DFT results

PBE+D3(BJ) predicts that trigonal ordered Hf0.5Ti0.5S2 (No. 164) (-1.2% uniaxial strain along [0001]) (remark: without LO-TO splitting) has a highest Γ-point phonon frequency of 360 cm-1.

DFT-PBEsol predicts that trigonal Ag-Cu-In compound Ag2CuIn (No. 156) (at 6 GPa) has an electronic DOS in a window of about ±0.4 eV centered on the Fermi energy of 0.290 states/eV per atom.

GW (G0W0 from PBE) gives tetragonal GeS2 (germanium disulfide) (No. 137) a calculated electronic band gap of 2.16 eV. Experimentally, GeS2 (phase not stated) has a band gap of 3.4 eV.

DFT-PBE predicts that orthorhombic barium titanium tin oxide Ba3Ti2SnO9 (No. 65) (+2.25% shear strain between [010] and [100]) has a calculated E_g (direct) of 2.334 eV.

DFT-r2SCAN gives orthorhombic ordered Hf1.5Zr0.5N (No. 71) (remark: doubtful: it includes the strain energy of another functional's geometry) a formation energy from the elements of -1.36 eV atom⁻¹.

DFT-PBE predicts that Ti7Cu3Al4 (P4mm) has an atomic volume of 15.4 Å^3/atom.

PET-OMat-S (machine-learned potential) gives B2 RuAl (Pm-3m) an atomic volume of 13.6 Å^3/atom. As measured, it has a volume of 13.39 Å³/atom (diffraction).

PET-OMat-S (machine-learned potential) predicts that tetragonal Ir-Co-Ag compound IrCo2Ag (No. 123) has an atomic volume of 13.7 Å^3/atom.

r2SCAN+rVV10 predicts that ScInGeS (P3m1) has a calculated electronic band gap of 0.00 eV.

DFT-r2SCAN gives rock-salt indium monotelluride (+1% biaxial strain in the (001) plane, other dimensions held) (remark: without LO-TO splitting) a highest Γ-point phonon frequency of 84 cm-1.

DFT-PBEsol predicts that rhombohedral iron cobalt silicide FeCoSi4 (No. 166) (+1.2% uniaxial strain along [1-100]) has a lattice constant a of 3.808 angstrom, a lattice constant c of 18.44 angstrom, a density of 4.931 g/cm3, an average nearest-neighbour interatomic distance of 2.313 angstrom, a shortest bond length from Fe to its first coordination sphere of 2.316 angstrom and a longest Fe–X distance (X = first-shell neighbor) of 2.320 angstrom.

PET-MAD-S 1.6 (machine-learned potential) gives orthorhombic ordered Zr0.5Ti0.5O2 (No. 65) an atomic volume of 11.6 Å^3/atom.

DFT-PBE predicts that orthorhombic ordered In0.5Ga0.5As0.5Sb0.5 (No. 25) (+2.4% uniaxial strain along [100]) has a lattice constant a of 4.465 angstrom, a cell parameter along the b axis of 4.394 angstrom, a lattice constant c of 6.157 angstrom, a density of 5.240 g/cm3, an average nearest-neighbour interatomic distance of 2.641 angstrom and a shortest bond length from Sb to its first coordination sphere of 2.680 angstrom.

DFT-PBEsol predicts that orthorhombic Al3PAs2 (No. 36) (-1.5% uniaxial strain along [010]) has a reciprocal of the direction-averaged inverse hole effective mass of 0.334 mₑ, a strain energy of 1.712 meV per atom and a uniaxial stress (+ tensile, − compressive) of -1.654 GPa.

DFT-PBE predicts that monoclinic ordered Zr0.25Ti0.75O2 (No. 8) (+0.8% biaxial strain in the (100) plane) (remark: doubtful) has an electron band mass of 2.34 mₑ.

DFT-PBE predicts that β-silicon nitride (No. 176) (-1% biaxial strain in the (0001) plane) has an electron band mass of 0.50 mₑ. Experimentally, Si3N4 (amorphous) has an electron mass of 0.5 m_e (film, approximate value).

MACE-MPA-0 (machine-learned potential) gives rock-salt lead telluride (No. 225) (-1.5% biaxial strain in the (110) plane, other dimensions held) a strain energy of 4.614 meV per atom and an average in-plane stress (σ_xx + σ_yy)/2 (tensile > 0) of -1.439 GPa.

HSE06@PBE gives zinc-blende ZnSe a calculated electronic band gap of 2.34 eV. Experimentally, it has a band gap of 2.8 eV (0 K).

rSCAN gives monoclinic H4MgO2Cl2 (No. 12) an atomic volume of 12.5 Å^3/atom. As measured, it has a volume of 12.65 Å³/atom (298 K, diffraction).

DFT-PBEsol gives orthorhombic NbSe2F (No. 38) a formation energy from the elements of -1.10 eV atom⁻¹.

GW (G0W0 from PBE) gives cubic perovskite lanthanum aluminate (+1.5% biaxial strain in the (111) plane) a calculated E_g (direct) of 4.762 eV. In the lab, unstrained LaAlO3 (R-3c) shows a band gap of 5.6 eV (single crystal, optical measurement).

DFT-PBEsol gives tetragonal ThOS (thorium oxysulfide) (No. 129) (remark: doubtful) a direction-averaged optical dielectric constant of 7.571 and a direction-averaged n(0) of 2.752.

DFT-r2SCAN gives rhombohedral cobalt bismuth tin oxide CoBi2SnO6 (No. 146) a largest on-site spin moment of 2.647 μ_B.

DFT-PBEsol gives orthorhombic ordered PbZr0.5Ti0.5O3 (No. 25) (+1% biaxial strain in the (001) plane, other dimensions held) (remark: doubtful) an electron band mass of 1.06 mₑ.